DFT results

Ca(N$_3$)$_2$ (space group Fddd) was studied in HSE06, where its high-frequency dielectric constant equals 2.94, its refr. index equals 1.72, its birefringence equals 0.381, its reflectance in the transparent region below the gap equals 0.069 and its electronic polarizability equals 8.64 Å³ per formula unit.
Within HSE06, Sr$_2$TaN$_3$ (space group Cmc2$_1$) is found to have a high-frequency dielectric constant of 4.63, a refr. index of 2.15, a birefringence of 0.027, a reflectance in the transparent region below the gap of 0.134 and an electronic polarizability of 14.8 Å³ per formula unit.
Within HSE06, ZrSnO4 (space group C2/c) is found to have a high-frequency dielectric constant of 4.43, a refr. index of 2.10, a birefringence of 0.090, a reflectance in the transparent region below the gap of 0.127 and an electronic polarizability of 8.76 Å³ per formula unit.
Within HSE06, YBiSe3 (space group R3m) is found to have a high-frequency dielectric constant of 9.25, a refr. index of 3.04, a birefringence of 0.550, a reflectance in the transparent region below the gap of 0.255 and an electronic polarizability of 25.0 Å³ per formula unit.
Within HSE06, Ga$_2$P$_3$O$_9$F$_3$ (space group P6$_3$/m) is found to have a high-frequency dielectric constant of 2.37, a refr. index of 1.54, a birefringence of 0.035, a reflectance in the transparent region below the gap of 0.045 and an electronic polarizability of 16.0 Å³ per formula unit.
Within HSE06, AgCu$_2$TaSe$_4$ (space group P-42m) is found to have a high-frequency dielectric constant of 5.71, a refr. index of 2.39, a birefringence of 0.093, a reflectance in the transparent region below the gap of 0.168 and an electronic polarizability of 28.2 Å³ per formula unit.
Within r²SCAN, In$_2$(CN$_2$)$_3$ (space group R-3c) is found to have a high-frequency dielectric constant of 3.82, an ionic dielectric constant of 5.11, a refr. index of 1.95, a birefringence of 0.583, a reflectance in the transparent region below the gap of 0.104 and an electronic polarizability of 17.9 Å³ per formula unit.
La3UO6Cl3 (space group P63/m) was studied in r²SCAN, where its high-frequency dielectric constant equals 4.62, its ionic dielectric constant equals 16.5, its refr. index equals 2.15, its birefringence equals 0.055, its reflectance in the transparent region below the gap equals 0.133 and its electronic polarizability equals 29.1 Å³ per formula unit.
Within HSE06, NH4VO3 (space group Pbcm) is found to have a high-frequency dielectric constant of 3.17, a refr. index of 1.78, a birefringence of 0.060, a reflectance in the transparent region below the gap of 0.079 and an electronic polarizability of 8.09 Å³ per formula unit. In the lab, NH4VO3 (Pbcm) shows a refractive index of 1.925 (powder, at 589 nm, greatest principal value, grain immersion in white light).
Within r²SCAN, Ba$_3$SrSi$_8$O$_8$N$_8$ (space group P1) is found to have a high-frequency dielectric constant of 3.44, an ionic dielectric constant of 7.55, a refr. index of 1.85, a birefringence of 0.058, a reflectance in the transparent region below the gap of 0.090 and an electronic polarizability of 40.5 Å³ per formula unit.
Within r²SCAN, Sr$_2$Pt(OH)$_8$ (space group P2$_1$/c) is found to have a high-frequency dielectric constant of 3.13, an ionic dielectric constant of 4.92, a refr. index of 1.77, a birefringence of 0.029, a reflectance in the transparent region below the gap of 0.077 and an electronic polarizability of 18.0 Å³ per formula unit.
MgFeGe$_2$O$_6$ (space group C2/c) was studied in HSE06, where its high-frequency dielectric constant equals 3.40, its refr. index equals 1.85, its birefringence equals 0.046, its reflectance in the transparent region below the gap equals 0.088 and its electronic polarizability equals 11.8 Å³ per formula unit.
α-BeI2 (space group Ibam) was studied in HSE06, where its high-frequency dielectric constant equals 3.64, its refr. index equals 1.91, its birefringence equals 0.130, its reflectance in the transparent region below the gap equals 0.098 and its electronic polarizability equals 11.4 Å³ per formula unit. As measured, it has a refractive index of 1.954 (orthorhombic, at 589 nm, middle principal value).
K$_2$MnSe$_2$ (space group Ibam) was studied in r2SCAN+rVV10 and HSE06, where its high-frequency dielectric constant equals 3.81, its ionic dielectric constant equals 3.08, its refr. index equals 1.95, its birefringence equals 0.158, its reflectance in the transparent region below the gap equals 0.104 and its electronic polarizability equals 17.0 Å³ per formula unit.
PdAs$_2$O$_6$ (space group Pmna) was studied in HSE06, where its high-frequency dielectric constant equals 3.23, its refr. index equals 1.80, its birefringence equals 0.247, its reflectance in the transparent region below the gap equals 0.081 and its electronic polarizability equals 13.7 Å³ per formula unit.
Within HSE06, Gd3Si2O6Cl5 (space group C2/m) is found to have a high-frequency dielectric constant of 2.97, a refr. index of 1.72, a birefringence of 0.050, a reflectance in the transparent region below the gap of 0.070 and an electronic polarizability of 30.3 Å³ per formula unit.